[SevenNet-l3i5 (machine-learned potential)] orthorhombic Ti2PbCaO6 in Pmm2, no. 25 (remark: doubtful: it relaxed to a cell whose proportions differ from the given one's by over 8%): V/N = 13.6 A^3/atom
[PBEsol] trigonal W2GeSiO8 in P3m1, no. 156: V/N = 22.0 A^3/atom
[PET-OMat-S (machine-learned potential)] BaSr2Ti2SnO9 in P3m1, +1% biaxial strain in the (11-20) plane: V/N = 13.3 A^3/atom
[PBE] T-La2CuO4 in I4/mmm, +3% biaxial strain in the (001) plane: V/N = 14.2 A^3/atom [expt.: unstrained La2CuO4 (Cmce): volume = 13.58 Å³/atom (diffraction)]
[MACE-MPA-0 (machine-learned potential)] NiAs-type CrAs in P63/mmc, no. 194: V/N = 16.5 A^3/atom [expt.: CrAs (Pnma): volume = 15.57 Å³/atom (diffraction)]
[r2SCAN+D3(BJ)-ATM] hexagonal ordered W0.5Mo0.5S2 in P-6m2, no. 187: V/N = 18.2 A^3/atom
[PET-MAD-S 1.6 (machine-learned potential)] karrooite (MgTi2O5) in Cmcm, +2% biaxial strain in the (001) plane: V/N = 11.7 A^3/atom [expt.: unstrained MgTi2O5 (Cmcm): volume = 11.37 Å³/atom (diffraction)]
[PET-OMAD-S (machine-learned potential)] monoclinic ordered GaP0.75As0.25 in Cm, no. 8: V/N = 20.7 A^3/atom
[PBEsol] tetragonal ZnPb2H6 in I4/mmm, no. 139: V/N = 11.2 A^3/atom
[EAM (force field)] CuZr in Pm-3m, +0.5% uniaxial strain along [110]: V/N = 16.8 A^3/atom
[PBE] monoclinic ordered GaSb0.75As0.25 in Cm, no. 8: V/N = 28.4 A^3/atom
[PBE] triclinic BiLi2AsF12 in P-1, no. 2, -0.8% biaxial strain in the (001) plane: V/N = 14.1 A^3/atom
[PBE] rhombohedral SnMg2SiO6 in R3, no. 146: V/N = 10.3 A^3/atom
[LDA] Pb2ZrTiO6 in Pmm2: V/N = 13.2 A^3/atom
[PBE] YSc in P-6m2: V/N = 28.7 A^3/atom
[PET-OMAD-S (machine-learned potential)] Ga7AlN8 in P3m1: V/N = 11.3 A^3/atom
[non-SCC DFTB (tight binding)] high quartz (SiO2), +1% uniaxial strain along [1-100]: V/N = 13.1 A^3/atom [expt.: unstrained SiO2 (P6222): volume = 13.23 Å³/atom (diffraction)]
[PBE] trigonal WSiC2 in P3m1, no. 156: V/N = 11.7 A^3/atom
[PET-MAD-S 1.6 (machine-learned potential)] rhombohedral AlB4P5 in R3m, no. 160: V/N = 13.1 A^3/atom
[PBE+D3(BJ)] rock salt SrTe in Fm-3m, no. 225: V/N = 36.1 A^3/atom
[PBE] tetragonal Ti2CaSr2O7 in I4mm, no. 107, +0.75% uniaxial strain along [001]: V/N = 13.0 A^3/atom
[PBEsol] trigonal CuAl2 in P-3m1, no. 164, -1% biaxial strain in the (0001) plane: V/N = 14.1 A^3/atom [expt.: unstrained CuAl2 (I4/mcm): volume = 14.96 Å³/atom (diffraction)]
[PBE+D3] trigonal AlInGa2Sb4 in P3m1, no. 156: V/N = 31.3 A^3/atom
[MACE-MPA-0 (machine-learned potential)] Pd3Co3GeSi2 in P-6: V/N = 12.9 A^3/atom
[SevenNet-l3i5 (machine-learned potential)] hexagonal InAg2 in P63/mmc, no. 194: V/N = 19.9 A^3/atom
[PBE] KLiAgI3 in Pmm2: V/N = 37.2 A^3/atom
[PBE] hexagonal Sn2Mo in P6222, no. 180: V/N = 20.2 A^3/atom
[LDA] zinc blende SiC: V/N = 10.1 A^3/atom [expt.: volume = 10.35 Å³/atom (diffraction)]
[PET-OMat-S (machine-learned potential)] orthorhombic Ca2OF2 in Cmmm, no. 65, at 1.5 GPa: V/N = 14.7 A^3/atom
[PBE+D4] hexagonal ZnSiN2 in P-6m2, no. 187, at 12 GPa: V/N = 10.5 A^3/atom
[PET-OMat-S (machine-learned potential)] rhombohedral ordered Sn0.5Ge0.125Si0.375 in R3m, no. 160, -0.5% biaxial strain in the (0001) plane: V/N = 28.1 A^3/atom
[MACE-MPA-0 (machine-learned potential)] orthorhombic Sn2HfGeO8 in Pmmm, no. 47: V/N = 12.0 A^3/atom